First-principles data

Formula, Space group, expt., Theory, E_f [eV per atom]
Fr2NaInBr6, "Fm-3m, No. 225", -, r2SCAN+rVV10, -1.62
Gd4B4O11F2, "C2/c, No. 15", -, DFT-r2SCAN, -3.38
Gd3UO4Cl4, "Pmm2, No. 25", -, r2SCAN+U, -3.30
TiRhGe, "Pnma, No. 62", -, DFT-r2SCAN, -0.82
C22H44N2O4, "P-1, No. 2", -, r2SCAN+rVV10, -0.28
Ba2Pd4GaSn3, "P-4m2, No. 115", -, DFT-r2SCAN, -0.72
Ca2ZnGe3, "P6_3/mmc, No. 194", -, DFT-r2SCAN, -0.57
Mn2CoSb, "Imm2, No. 44", -, DFT-r2SCAN, 0.00
RbLiTcCl6, "P-31c, No. 163", -, r2SCAN+rVV10, -1.60
La2Pd3ZnSi4, "P-4m2, No. 115", -, DFT-r2SCAN, -0.86
ammonium hexafluorotitanate(IV) ((NH4)2TiF6), "P-3m1, No. 164", -, r2SCAN+rVV10, -1.81
Ba3Sr3As2P4, P-62m, -, r2SCAN+rVV10, -1.20
TlErMgBr6, P-31c, -, r2SCAN+rVV10, -1.71
molybdenum(V) fluoride (MoF5), "C2/c, No. 15", MoF5 (C2/m): formation enthalpy -1387 kJ/mol (alkaline hydrolysis calorimetry), r2SCAN+U+rVV10, -2.56
PdAl3, "P2_1/m, No. 11", -, DFT-r2SCAN, -0.46
HgPaI6, C2/m, -, r2SCAN+rVV10, -0.78